Calculated properties

We ran r2SCAN+rVV10 on wurtzite BAs [P63mc] and found that its calculated energy gap is 1.28 eV. In the lab, BAs (cubic (zinc blende), F-43m) shows a band gap of 1.82 eV (single crystal, 300 K, UV-visible absorption).
When wurtzite MnTe [P63mc] is calculated with HSE06, the calculated energy gap is 2.89 eV. When MnTe (P63mc) is measured, the band gap is 2.5 eV (film, 100 nm, Tauc plot from transmittance and reflectance).